Calculated properties

With PBE, we obtain for GaInLu2O6 [P-3m1, #164] a hole effective mass (harmonic mean over directions) of 0.503 m_0.
Calculations on ordered In0.5Al1.5O3 [R32, #155] (+2% (0001) biaxial strain) with PET-OMAD-S+D3(BJ) (machine-learned potential) yield a V/N of 10 Å3/atom.
With PBEsol, we obtain for TaNbP2 [Imm2] (+3% biaxial strain in the (100) plane, other dimensions held) a lowest q = 0 optical phonon frequency ν_opt (minus sign if imaginary) of 148.9 1/cm.
Calculations on ordered InSb0.75P0.25 [P-43m, #215] with PBEsol yield a V/N of 32 Å3/atom.
With PBEsol, we obtain for LuLaF6 [P2/m, #10] a bulk modulus of 76 GPa.
Calculations on hexagonal Y2O3 [P-3m1, #164] with GW (G0W0 from PBEsol) yield a calculated minimum vertical band gap of 6.152 eV. Experimentally, Y2O3 (Ia-3) has a band gap of 5.7 eV.
With PBEsol, we obtain for PbTiSr2O6 [Fm-3m, #225] (lattice parameters set to Ba2TiPbO6 values) a lowest q = 0 optical phonon frequency ν_opt (minus sign if imaginary) of -160.6 1/cm and a ⟨ε_∞⟩ of 5.875.
With PBE, we obtain for SnGe3O8 [C2] a calculated minimum vertical band gap of 2.600 eV.
With PET-OMAD-S+D3(BJ) (machine-learned potential), we obtain for SnZrHfS6 [P3m1, #156] (-2% (0001) biaxial strain) a V/N of 20 Å3/atom.
Calculations on cubic Ag2O with RPBE yield a lowest q = 0 optical phonon frequency ν_opt (minus sign if imaginary) of 56.26 1/cm.
Calculations on rutile SnO2 [P4_2/mnm, #136] (-1% (001) biaxial strain) with PBE yield a lattice parameter a of 4.784 Å, a c-axis length of 3.266 Å, a ρ of 6.698 g/cm³, an average nearest-neighbour interatomic distance of 2.074 Å, a distance from tin to the closest atom in its first coordination shell of 2.074 Å and a d_max from Sn to its first coordination shell of 2.093 Å. In the lab, unstrained SnO2 (rutile, P42/mnm) shows a = 4.74, c = 3.19 Å. In the lab, unstrained SnO2 (tetragonal, P42/mnm) shows a density of 7 g/cm³.
Calculations on Ti2ZrHfO8 [I-4, #82] (-2.4% (001) biaxial strain) with PBE yield a lattice parameter a of 4.867 Å, a c-axis length of 10.74 Å, a ρ of 6.441 g/cm³, an average nearest-neighbour interatomic distance of 1.886 Å, a distance from oxygen to the closest atom in its first coordination shell of 1.840 Å and a d_max from O to its first coordination shell of 1.843 Å.
Calculations on Bi3Ba4KO [I4/mcm, #140] with PBE yield a V/N of 39 Å3/atom. In the lab, it shows a volume of 37.22 Å³/atom (293 K, diffraction).
Calculations on Y3InN4 [C2/m] with PBE (remark: without LO-TO splitting) yield an ω_max(Γ) of 545 1/cm.
With PBEsol, we obtain for NbHf2VO8 [I-4, #82] a largest single-site spin moment (m_max) of 1.365 μB.
With EAM (force field), we obtain for Cu3Pt2Co3 [P4mm, #99] (-2% (001) biaxial strain) a strain energy per atom of 4.355 meV per atom and an average in-plane normal stress (+ tensile, − compressive) of -3.169 GPa.
With PBE, we obtain for GaAuSe2 [P3m1, #156] (remark: doubtful) a ρ of 6.609 g/cm³.
Calculations on MoHfCN [P3m1, #156] (-1.2% (0001) biaxial strain) with MACE-MPA-0 (machine-learned potential) yield a strain energy per atom of 4.869 meV per atom and an average in-plane normal stress (+ tensile, − compressive) of -5.821 GPa.
With PBE, we obtain for Y2PCl3 [P4/mmm, #123] a density of states N(E) averaged over approximately E_F ± 0.2 eV of 0.222 states/eV per atom.
With CHGNet 0.3.0 (machine-learned potential), we obtain for ordered Ge0.25Si0.75 [P3m1, #156] (-1.5% (0001) biaxial strain) a strain energy per atom of 3.613 meV per atom and an average in-plane normal stress (+ tensile, − compressive) of -1.945 GPa.
Calculations on Ti2HfN3 [C2/m, #12] with PBE+SOC yield a V/N of 10 Å3/atom.
With PBE+U, we obtain for Ni2CoRb3F9 [P6_3/mmc, #194] a heat of formation of -2.7 eV per atom.
Calculations on wurtzite SiC (+1% strain along the [0001] axis, no transverse cell relaxation) with GW (G0W0 from PBE) yield a calculated minimum vertical band gap of 4.956 eV. Experimentally, unstrained SiC (cubic, F-43m) has a smallest direct gap of 6.0 eV (300 K).
With r²SCAN+rVV10, we obtain for TiZrHf2S8 [P2/m, #10] (remark: doubtful) a conduction-band effective mass of 0.77 m_0.